DFT results

formula  symmetry  system  theory  remark  result  experiment
tetragonal GePbO2  P4mm, No. 99  P = 3 GPa  GLLB-SC  -  theoretical lowest direct band-gap energy E_dir 2.643 eV  -
tetragonal ZrHfSi2O8  I-4m2, No. 119  (110) biaxial strain, ε = -1%  PET-OMat-S (machine-learned potential)  -  E_strain 2.246 meV per atom; avg. in-plane stress (+ = tension) -3.263 GPa  -
tetragonal Ta2La3N3O4  I-4m2, No. 119  -2.25% uniaxial deformation along [110]  PBE  -  density of states N(E) averaged over approximately EF ± 0.4 eV 0.263 states/eV per atom  -
perovskite barium stannate  -  (110) biaxial strain, ε = +2.4%  rigid-ion Morse (force field)  -  mean atomic volume 15 Å³/atom  unstrained BaSnO3 (Pm-3m): volume 13.87 Å³/atom (diffraction)
Sn2S3Se  -  sheet  HSE06@PBE  doubtful  IP 6.7 eV  -
MgGeSi2O6  R3  on the lattice of MgGeTi2O6  PBE  -  mean NN distance 1.946 Å; average first-shell bond length around the Si site 1.891 Å  -
tetragonal TiPbO2S  P4mm, No. 99  P = 10 GPa  PBE  -  mean atomic volume 15 Å³/atom  -
trigonal Cd5CuO6  P31m, No. 157  -  revTPSS  doubtful  density of states N(E) averaged over approximately EF ± 0.4 eV 0.301 states/eV per atom; spin polarization near EF -77.47 %  -
tetragonal Li2AuAsTe4  P-42m, No. 111  (110) biaxial strain, ε = -1.6%  PBEsol  -  strain perpendicular to the (110) plane 1.988 %  -
orthorhombic tantalum pentoxide  Pmmn, No. 59  (010) biaxial strain, ε = +0.75%  PBE  -  longest Ta–X distance (X = first-shell neighbor) 2.209 Å; strain perpendicular to the (010) plane -0.632 %  -
rhombohedral Pb2GeSi  R3m, No. 160  lattice parameters set to Sn2GeSi values  LDA  -  density of states N(E) averaged over approximately EF ± 0.2 eV 0.589 states/eV per atom; ⟨vF⟩ 7.153 10⁵ m/s  -
Ge2HfTiO6  P4/mmm  -  MACE-MPA-0 (machine-learned potential)  -  lowest zone-centre optic mode frequency (negative when imaginary) -251.5 cm-1  -
rhombohedral AlGa2InO6  R3, No. 146  [0001], [11-20] shear strain component = +1.12%  r2SCAN  -  mean NN distance 1.933 Å; minimum first-shell distance around Al 1.907 Å; longest Al–X distance (X = first-shell neighbor) 1.954 Å  -
tetragonal NbGaSn2O6  P4/mmm, No. 123  -  PBE  doubtful  electron band mass 0.42 m_0  -
hexagonal Pt5Ca  P6/mmm, No. 191  -  PBE  -  mean atomic volume 19 Å³/atom  -
trigonal Mg3CdS3Te  P3m1, No. 156  -  PET-OMAD-S (machine-learned potential)  -  single-crystal elastic constant C44 12.58 GPa; polycrystalline Poisson's ratio ν (Hill average) 0.363; vL (polycrystal) 4.568 km s⁻¹; speed of sound (shear waves, polycrystal) 2.117 km s⁻¹; θD from the mean sound velocity 241.2 K  -
orthorhombic MnNa2Ge2O6  Fdd2, No. 43  -  PBE+U  -  unit-cell parameter a 7.494 Å; b lattice parameter 22.22 Å; lattice parameter c 8.000 Å  -
hexagonal RuNbN2Br2  P-6m2, No. 187  -  PBE  -  density of states N(E) averaged over approximately EF ± 0.2 eV 0.567 states/eV per atom; spin polarization near EF -45.42 %; largest atomic spin magnetic moment 2.635 Bohr magnetons  -
cubic sodium molybdate  Fd-3m, No. 227  (001) biaxial strain, ε = +2%  PBEsol  without LO-TO splitting  highest Γ-point phonon frequency 888 cm-1  unstrained Na2MoO4 (cubic spinel, Fd-3m): highest zone-centre phonon 888 cm⁻¹ (powder, 300 K, Raman spectroscopy)
Ca2SrSnF8  P4mm  -  LDA  -  electron band mass 1.28 m_0  -
orthorhombic InPd2Sb  Pmma, No. 51  -  PBE  -  heat of formation -0.4 eV per atom  -
Ga3Al3P5As  P3m1  -  PBEsol  -  electron band mass 0.31 m_0  -
B2 AgMg  -  -  EAM (force field)  without LO-TO splitting  highest Γ-point phonon frequency 236 cm-1  -
orthorhombic AlB3N4  Pmm2, No. 25  P = 6 GPa  GFN1-xTB (tight binding)  doubtful  hole effective mass (harmonic mean over directions) 1.945 m_0  -
Zn2Mn3SbO8  P63mc  -  PBE+U  -  net magnetic moment μ 0.0 μ_B/atom  -
rhombohedral GaInN2  R-3m, No. 166  -  optB88-vdW  -  heat of formation -0.1 eV per atom  -
rock-salt SrTe  Fm-3m  -0.8% biaxial strain in the (001) plane  PBEsol  -  calculated density 5.025 g/cc; mean NN distance 3.277 Å; minimum first-shell distance around Te 3.277 Å; longest Te–X distance (X = first-shell neighbor) 3.310 Å; strain perpendicular to the (001) plane 0.201 %  unstrained SrTe (rock-salt, Fm-3m): density 4.83 g/cm³
orthorhombic WTi  Cmmm, No. 65  -  LDA (VWN)  doubtful: it includes the strain energy of another functional's geometry  energy difference ΔE with respect to the P4/mmm phase -184.1 meV per atom  -
monoclinic InB2N2P  Cm, No. 8  -  mBJ  -  theoretical lowest direct band-gap energy E_dir 2.373 eV  -
PdNiSi2  P21/m  +1.5% biaxial strain in the (001) plane, other dimensions held  PBEsol  -  mean NN distance 2.353 Å; minimum first-shell distance around Si 2.323 Å; longest Si–X distance (X = first-shell neighbor) 2.775 Å  -
titanium dioxide-II  -  +1% strain along the [001] axis, no transverse cell relaxation  GFN1-xTB (tight binding)  -  lowest zone-centre optic mode frequency (negative when imaginary) 133.0 cm-1  -
rhombohedral SnAl2BaO6  R3, No. 146  -  PBE  -  mean atomic volume 12 Å³/atom  -